Computed values

Sc6AsPS4 (space group C2/m) by GGA-PBEsol -> polycrystalline P-wave velocity 6.894 km/s, speed of sound (shear waves, polycrystal) 3.979 km/s, θD from elastic constants 504.7 K
Mn5Pt (space group Cmmm) by GGA-PBEsol (remark: doubtful) -> polycrystalline P-wave velocity 5.722 km/s, speed of sound (shear waves, polycrystal) 3.475 km/s, θD from elastic constants 502.8 K
Ti2Ni2Ga (space group Cmmm) by GGA-PBEsol -> polycrystalline P-wave velocity 5.371 km/s, speed of sound (shear waves, polycrystal) 2.681 km/s, θD from elastic constants 375.7 K
LuScV2O8 (space group I-4m2) by HISS -> polycrystalline P-wave velocity 6.842 km/s, speed of sound (shear waves, polycrystal) 3.399 km/s, θD from elastic constants 494.7 K
TaTi3C2 (space group Pm) by GGA-PBEsol -> polycrystalline P-wave velocity 5.775 km/s, speed of sound (shear waves, polycrystal) 2.744 km/s, θD from elastic constants 390.5 K
Cu5Al (space group F-43m) by MACE-MPA-0 (machine-learned potential) -> polycrystalline P-wave velocity 4.811 km/s, speed of sound (shear waves, polycrystal) 2.367 km/s, θD from elastic constants 336.4 K
Mg2CoZn2Cu (space group C2/m) by HISS -> polycrystalline P-wave velocity 5.262 km/s, speed of sound (shear waves, polycrystal) 2.880 km/s, θD from elastic constants 391.1 K
KRhO2 (space group Fd-3m) by PET-MAD-S 1.6 (machine-learned potential) -> polycrystalline P-wave velocity 6.665 km/s, speed of sound (shear waves, polycrystal) 3.800 km/s, θD from elastic constants 544.6 K
GaAl3P3Sb (space group Amm2) by HISS -> polycrystalline P-wave velocity 6.605 km/s, speed of sound (shear waves, polycrystal) 3.813 km/s, θD from elastic constants 448.1 K
Ru3Pt (space group Pm-3m) by GGA-PBEsol -> polycrystalline P-wave velocity 6.392 km/s, speed of sound (shear waves, polycrystal) 3.733 km/s, θD from elastic constants 515.1 K
Sr2Zn3Ge (space group Pmm2) by GGA-PBEsol -> polycrystalline P-wave velocity 3.993 km/s, speed of sound (shear waves, polycrystal) 2.307 km/s, θD from elastic constants 263.5 K
TiNb2Al9 (space group Fmmm) by HSE -> polycrystalline P-wave velocity 8.091 km/s, speed of sound (shear waves, polycrystal) 5.096 km/s, θD from elastic constants 666.6 K
NiAg7 (space group Fm-3m) by SevenNet-l3i5 (machine-learned potential) -> polycrystalline P-wave velocity 3.967 km/s, speed of sound (shear waves, polycrystal) 1.794 km/s, θD from elastic constants 233.5 K
MgO by PET-OMAD-S (machine-learned potential) -> polycrystalline P-wave velocity 9.657 km/s, speed of sound (shear waves, polycrystal) 5.963 km/s, θD from elastic constants 928.4 K [measured: longitudinal speed of sound = 9.661 km/s, transverse speed of sound = 5.963 km/s (polycrystal, 308 K, ultrasonic interferometry), Debye temperature = 950 K (from elastic constants, approximate value)]
TaAgCu4 (space group F-43m) by PET-OMAD-S (machine-learned potential) -> polycrystalline P-wave velocity 4.766 km/s, speed of sound (shear waves, polycrystal) 2.470 km/s, θD from elastic constants 349.9 K
CuAg7P4 (space group P-43m) by GGA-PBEsol -> polycrystalline P-wave velocity 4.353 km/s, speed of sound (shear waves, polycrystal) 1.958 km/s, θD from elastic constants 254.5 K